Calculated properties

[rVV10] orthorhombic GeH3Cl [Cmc2_1]: mean atomic volume = 15.5 Å³ per atom
[PBEsol] orthorhombic Ca2LaPt2PdSn3 [Amm2]: mean atomic volume = 22.1 Å³ per atom
[HISS] cubic Cu3Ga [Pm-3m]: mean atomic volume = 12.5 Å³ per atom
[SevenNet-0 (machine-learned potential)] monoclinic ordered CdSnS1.5Te0.5 [Cm]: mean atomic volume = 26.5 Å³ per atom
[rev-vdW-DF2] orthorhombic VTe3 [Cmcm]: mean atomic volume = 24.6 Å³ per atom
[r²SCAN+rVV10] orthorhombic PbO [Pnma]: mean atomic volume = 18.7 Å³ per atom [experiment: PbO (P4/nmm): volume 19.83 Å³/atom (295 K, diffraction)]
[r2SCAN] zinc-blende TiC [F-43m]: mean atomic volume = 13.2 Å³ per atom [experiment: TiC (Fm-3m): volume 10.13 Å³/atom (diffraction)]
[PET-MAD-S 1.6 (machine-learned potential)] cubic K2SnCl6 [Fm-3m], uniaxial strain ε = -1.5% along [110]: mean atomic volume = 27.6 Å³ per atom [experiment: unstrained K2SnCl6 (Fm-3m): volume 27.64 Å³/atom (diffraction)]